CsCl-type TlBr (Pm-3m): calculated and measured properties

Longitudinal speed of sound. Calculations give 1.8 km/s with BLYP, 2.28 km/s with revTPSS, 2.11 km/s with AM05, 2.314 km/s with DFT-PBEsol, 2.27 km/s with DFT-r2SCAN, 2.05 km/s with DFT-PBE, 2.27 km/s with rev-vdW-DF2, 2.48 km/s with DFT (LDA), 2.063 km/s with PET-MAD-S 1.6 (machine-learned potential), 2.41 km/s with r²SCAN+rVV10, 2.33 km/s with OFR2, 2.37 km/s with rVV10, 2.34 km/s with vdW-DF-cx and 2.27 km/s with MS2. Experiment gives 2.13 km/s (298 K) and 2.139 km/s (CsCl type, single crystal, 300 K, Hill average of single-crystal constants, ultrasonic pulse).

Cohesive energy. Calculations give 2.53 eV/atom with DFT-PBE, 2.68 eV/atom with DFT-r2SCAN, 2.83 eV/atom with AFQMC on cohesion (with the RPA's size correction), 2.87 eV/atom with r²SCAN+rVV10, 2.68 eV/atom with RPA, on the r²SCAN+rVV10 structure and 2.84 eV/atom with AFQMC, on the r²SCAN+rVV10 structure. Measurements give 2.4 eV per atom.

Direct gap. Calculations give 1.91 eV with optB88-vdW, 2.59 eV with DFT-HSE06, 1.36 eV with DFT (LDA), 2.97 eV with PBE0, 1.59 eV with DFT-PBEsol, 2.27 eV with BLYP, 3.27 eV with G0W0 from r²SCAN, on the r²SCAN+rVV10 structure, 2.26 eV with SCAN, 2.29 eV with rSCAN, 2.30 eV with HSEsol, 3.48 eV with GW (G0W0 from HSE06), 1.99 eV with DFT-PBE, 2.42 eV with HSE06+D3 and 1.80 eV with AM05. Experiment gives 3.05 eV (smallest direct gap, optical), 3.02 eV (smallest direct gap) and 3.02 eV (smallest direct gap, CsCl structure, 4.2 K, X6+ to X6-).